First-principles data

AlGaScN₃ (space group I4mm, No. 107), under 7.5 GPa; LDA; cell volume per atom: 9.3 A^3/atom
TiSi₂C₃ (space group P3m1, No. 156), under 10 GPa; PET-OMAD-S+D3(BJ) (machine-learned potential); cell volume per atom: 10.5 A^3/atom
Ga₄N₃As (space group P3m1, No. 156); PBEsol; cell volume per atom: 13.7 A^3/atom
Cu₄Si (space group Cmmm, No. 65); PBEsol; cell volume per atom: 12.7 A^3/atom
Na₂CsSbSe₂S₂ (space group Fmm2, No. 42); r2SCAN; cell volume per atom: 31.5 A^3/atom
Sr3Sc2O6 (space group I4/mmm), +1.2% biaxial strain in the (001) plane; PBEsol; cell volume per atom: 15.0 A^3/atom
Ag2ZrCl6 (space group R-3), -1% biaxial strain in the (0001) plane; HSE06+D3(BJ); cell volume per atom: 23.7 A^3/atom
RuWV₂Ta₂ (space group P4mm, No. 99); PBEsol; cell volume per atom: 15.0 A^3/atom
Ru₂MoZr₃ (space group P4/mmm, No. 123); PET-OMat-S (machine-learned potential); cell volume per atom: 17.9 A^3/atom
Ta₃TiSi₂ (space group Fmm2, No. 42), +1.5% (001) biaxial strain; PET-OMat-S (machine-learned potential); cell volume per atom: 16.3 A^3/atom
In₃Sc₄N₇ (space group R3m, No. 160), uniaxially strained by -1.5% along [0001]; r2SCAN; cell volume per atom: 11.8 A^3/atom
Rb2AgRhH6 (space group P-3m1), -4.5% biaxial strain in the (0001) plane; optB88-vdW; cell volume per atom: 14.9 A^3/atom
ZnAlGaO4 (space group Imma); PBEsol; cell volume per atom: 9.9 A^3/atom
Al₂Ga₂P₃Sb (space group R3m, No. 160); mBEEF; cell volume per atom: 22.4 A^3/atom
wurtzite aluminum arsenide (space group P6₃mc, No. 186), under 2 GPa; LDA; cell volume per atom: 21.8 A^3/atom [expt.: AlAs (F-43m) at ambient pressure: volume 22.67 Å³/atom (diffraction)]
silica (space group C2, No. 5), uniaxially strained by +1.5% along [100]; PBEsol; cell volume per atom: 17.3 A^3/atom [expt.: unstrained SiO2 (P3221): volume 12.56 Å³/atom (diffraction)]
BaIr2Si2 (space group I4/mmm); TM; cell volume per atom: 19.6 A^3/atom
Mg₂Si₂PSbAs₂ (space group C2, No. 5), +1.5% (001) biaxial strain; vdW-DF3-opt1; cell volume per atom: 24.5 A^3/atom
Pd₃Ta (space group Fmmm, No. 69); PBEsol; cell volume per atom: 14.9 A^3/atom [expt.: Pd3Ta (I4/mmm): volume 15.01 Å³/atom (diffraction)]
SrPb₂BaO₄ (space group P4/mmm, No. 123); HSE06; cell volume per atom: 18.4 A^3/atom
Sc₂S (space group P3̄m1, No. 164), uniaxially strained by +2.4% along [11̄00]; PBEsol; cell volume per atom: 20.3 A^3/atom
AlZnPS (space group R3m, No. 160), +2% (101̄0) biaxial strain; r2SCAN; cell volume per atom: 20.5 A^3/atom
L12 InNi₃; r2SCAN; cell volume per atom: 12.7 A^3/atom
AlGa₃P₂As₂ (space group Fmm2, No. 42); r²SCAN+D3(BJ); cell volume per atom: 21.2 A^3/atom